Calculated properties

At the PBEsol level, Cd4ZnGaN2 [P-6m2] (on the lattice of Co4ZnGaN2) shows an elastic constant C33 of 854.4 GPa, an elastic constant C44 of 218.0 GPa and a Poisson's ratio (Hill average) of 0.441. According to PBEsol, rhombohedral V2WMn2 [R-3m] has an elastic constant C33 of 402.1 GPa, an elastic constant C44 of 128.0 GPa, a Poisson's ratio (Hill average) of 0.310, a longitudinal speed of sound in a polycrystal of 6.268 km/s, a transverse speed of sound in a polycrystal of 3.291 km/s and an elastic Debye temperature of 473.9 K. At the PBEsol level, tetragonal Os4Pt5 [I4/mmm] shows an elastic constant C33 of 536.6 GPa, an elastic constant C44 of 190.2 GPa, a Poisson's ratio (Hill average) of 0.291, a longitudinal speed of sound in a polycrystal of 5.002 km/s, a transverse speed of sound in a polycrystal of 2.716 km/s and an elastic Debye temperature of 369.6 K. According to PBEsol, NiTe [I4/m] has an elastic constant C33 of 180.4 GPa, an elastic constant C44 of 40.30 GPa, a Poisson's ratio (Hill average) of 0.369, a longitudinal speed of sound in a polycrystal of 3.907 km/s, a transverse speed of sound in a polycrystal of 1.781 km/s and an elastic Debye temperature of 222.6 K. According to r²SCAN, tetragonal ordered Ti0.5Hf2.5Ta2 [P4/mmm] has an elastic constant C33 of 173.7 GPa, an elastic constant C44 of 49.15 GPa and a Poisson's ratio (Hill average) of 0.366. At the r²SCAN level, trigonal RuCoAg2Al6 [P3m1] (at the lattice parameters of RuCoCu2Al6) shows an elastic constant C33 of 366.4 GPa, an elastic constant C44 of 80.98 GPa, a Poisson's ratio (Hill average) of 0.296, a longitudinal speed of sound in a polycrystal of 7.000 km/s, a transverse speed of sound in a polycrystal of 3.765 km/s and an elastic Debye temperature of 513.3 K. At the r²SCAN level, trigonal ZrSn2O6 [P-31m] shows an elastic constant C33 of 236.6 GPa, an elastic constant C44 of 133.8 GPa, a Poisson's ratio (Hill average) of 0.284, a longitudinal speed of sound in a polycrystal of 7.272 km/s, a transverse speed of sound in a polycrystal of 3.992 km/s and an elastic Debye temperature of 574.5 K. According to LDA, tetragonal Cu2InGaSe4 [I-4] has an elastic constant C33 of 40.59 GPa, an elastic constant C44 of 6.74 GPa, a Poisson's ratio (Hill average) of 0.331, a longitudinal speed of sound in a polycrystal of 2.973 km/s, a transverse speed of sound in a polycrystal of 1.496 km/s and an elastic Debye temperature of 175.0 K. According to HSE06, rhombohedral Ti2V3Rh [R-3m] has an elastic constant C33 of 331.6 GPa, an elastic constant C44 of 97.59 GPa, a Poisson's ratio (Hill average) of 0.316, a longitudinal speed of sound in a polycrystal of 6.796 km/s, a transverse speed of sound in a polycrystal of 3.525 km/s and an elastic Debye temperature of 481.0 K. At the N12 level, rhombohedral CdSe [R3m] shows an elastic constant C33 of 81.43 GPa, an elastic constant C44 of 12.55 GPa, a Poisson's ratio (Hill average) of 0.352, a longitudinal speed of sound in a polycrystal of 3.534 km/s, a transverse speed of sound in a polycrystal of 1.690 km/s and an elastic Debye temperature of 185.3 K. In the lab, CdSe (P63mc) shows a Poisson's ratio of 0.37, a longitudinal speed of sound of 3.63 km/s, a transverse speed of sound of 1.622 km/s (polycrystal, 295 K, ultrasonic pulse-echo) and a Debye temperature of 182 K. According to PBEsol, tetragonal CsBe4Sb3 [P4/mmm] has an elastic constant C33 of 53.09 GPa, an elastic constant C44 of 23.35 GPa, a Poisson's ratio (Hill average) of 0.273, a longitudinal speed of sound in a polycrystal of 3.603 km/s, a transverse speed of sound in a polycrystal of 2.012 km/s and an elastic Debye temperature of 235.7 K. At the HSE06+D3 level, TeAsI [P3m1] shows an elastic constant C33 of 20.27 GPa, an elastic constant C44 of 8.97 GPa and a Poisson's ratio (Hill average) of 0.215. According to r²SCAN, CsFe2P2 [I4/mmm] has an elastic constant C33 of 75.19 GPa, an elastic constant C44 of 26.87 GPa, a Poisson's ratio (Hill average) of 0.233, a longitudinal speed of sound in a polycrystal of 4.721 km/s, a transverse speed of sound in a polycrystal of 2.786 km/s and an elastic Debye temperature of 336.3 K. According to r²SCAN, tetragonal Ti8Ru3Cu5 [P4mm] has an elastic constant C33 of 198.3 GPa, an elastic constant C44 of 82.28 GPa, a Poisson's ratio (Hill average) of 0.327, a longitudinal speed of sound in a polycrystal of 5.738 km/s, a transverse speed of sound in a polycrystal of 2.907 km/s and an elastic Debye temperature of 399.1 K. At the PBEsol level, KGaSnS4 [I-4] shows an elastic constant C33 of 21.89 GPa, an elastic constant C44 of 8.73 GPa, a Poisson's ratio (Hill average) of 0.275, a longitudinal speed of sound in a polycrystal of 3.247 km/s, a transverse speed of sound in a polycrystal of 1.808 km/s and an elastic Debye temperature of 197.9 K. At the rev-vdW-DF2 level, 1T-ZrSe2 shows an elastic constant C33 of 40.80 GPa, an elastic constant C44 of 12.78 GPa and a Poisson's ratio (Hill average) of 0.209. According to r²SCAN, hexagonal Mn4AuC2As [P-6m2] has an elastic constant C33 of 188.7 GPa, an elastic constant C44 of 79.37 GPa, a largest spin moment on one atom of 2.734 μB, a Poisson's ratio (Hill average) of 0.275, a longitudinal speed of sound in a polycrystal of 5.113 km/s and a transverse speed of sound in a polycrystal of 2.849 km/s. At the PBEsol level, tetragonal ZrNiPdSi2 [I-4m2] shows an elastic constant C33 of 294.9 GPa, an elastic constant C44 of 83.89 GPa, a Poisson's ratio (Hill average) of 0.321, a longitudinal speed of sound in a polycrystal of 6.228 km/s, a transverse speed of sound in a polycrystal of 3.200 km/s and an elastic Debye temperature of 437.7 K. At the PBEsol level, hexagonal MoCu5 [P-62m] (at the lattice parameters of MoPd5) shows an elastic constant C33 of 138.4 GPa, an elastic constant C44 of 30.94 GPa, a Poisson's ratio (Hill average) of 0.268, a longitudinal speed of sound in a polycrystal of 3.622 km/s, a transverse speed of sound in a polycrystal of 2.040 km/s and an elastic Debye temperature of 276.9 K. According to PBEsol, TiRu4Ge3 [I4/mmm] has an elastic constant C33 of 422.0 GPa, an elastic constant C44 of 56.62 GPa, a Poisson's ratio (Hill average) of 0.342, a longitudinal speed of sound in a polycrystal of 5.901 km/s, a transverse speed of sound in a polycrystal of 2.894 km/s and an elastic Debye temperature of 406.0 K. At the PBEsol level, hexagonal Hf4Ni3 [P6/mmm] (at the lattice parameters of Ta4Ni3) shows an elastic constant C33 of 413.0 GPa, an elastic constant C44 of 62.45 GPa, a Poisson's ratio (Hill average) of 0.324, a longitudinal speed of sound in a polycrystal of 4.916 km/s, a transverse speed of sound in a polycrystal of 2.510 km/s and an elastic Debye temperature of 344.6 K. At the HSE06 level, rhombohedral CaTiH4 [R-3m] shows an elastic constant C33 of 193.6 GPa, an elastic constant C44 of 62.82 GPa, a Poisson's ratio (Hill average) of 0.222, a longitudinal speed of sound in a polycrystal of 7.723 km/s, a transverse speed of sound in a polycrystal of 4.616 km/s and an elastic Debye temperature of 723.1 K. At the r²SCAN level, rhombohedral RbNa2Cu3P2 [R-3m] shows an elastic constant C33 of 46.46 GPa, an elastic constant C44 of 32.16 GPa, a Poisson's ratio (Hill average) of 0.242, a longitudinal speed of sound in a polycrystal of 4.067 km/s, a transverse speed of sound in a polycrystal of 2.374 km/s and an elastic Debye temperature of 287.0 K. At the HSE06 level, tetragonal Nb7Sn [I4/mmm] shows an elastic constant C33 of 244.2 GPa, an elastic constant C44 of 23.77 GPa, a Poisson's ratio (Hill average) of 0.397, a longitudinal speed of sound in a polycrystal of 5.072 km/s, a transverse speed of sound in a polycrystal of 2.097 km/s and an elastic Debye temperature of 268.0 K.